Simulation summary

| compound | symmetry | system | functional | result | measured |
|---|---|---|---|---|---|
| Nb3Co4As4 | Cmm2 | - | r²SCAN | formation energy per atom -0.4 eV atom⁻¹ | - |
| tetragonal Ba4 F1 N1 Te2 | P4mm, No. 99 | - | r2SCAN+rVV10 | ρ 5.36 g/cm^3; formation energy with respect to competing phases 56 meV per atom; cohesive energy 4.50 eV atom⁻¹ | - |
| CuS2 | Pa-3 | (201) surface | r²SCAN | specific surface energy 0.4 J m-2 | - |
| three-coordinated O vacancy next to the Mg dopant in the HfO2 layer of a HfO2 (6 nm)/SiO2 (3 nm) stack | - | - | VASP (PBEsol, Makov-Payne) | E_b 1.79 eV; MW 2.90 V; log₁₀(t_ret/s) 3.87; log10 erase time (s) -3.50 | - |
| CdTe (As doping 10^19.2/cm³, Cl doping 10^19/cm³, growth temp. 1000°C, anion share 0.3) | - | - | VASP (PBEsol with hybrid band edges) | log10 of the hole concentration in cm⁻³ 17.93; thermal ionisation energy of the acceptor 0.0729 eV; decimal logarithm of the solubility in atoms per cubic centimetre 19.27; chemical potential excess over saturation -0.0433 eV | - |
| (001)-oriented monoclinic Ba4 Cd2 H2 Pd11 surface | C2/m, No. 12 | - | PET-MAD, on a structure that it relaxed and DFT didn't | MLIP adsorption energy of CO (MLIP-relaxed structure) -2.17 eV | - |
| orthorhombic Br1 Cl1 Gd1 I1 | Cmc21, No. 36 | - | r2SCAN+rVV10 | cell volume per atom 30 A^3/atom | - |
| trigonal Ba1 Fe1 O3 | P-3m1, No. 164 | - | r2SCAN+U | cell volume per atom 14 A^3/atom | Ba1 Fe1 O3 (R3m): volume = 13.08 Å³/atom (293 K, diffraction) |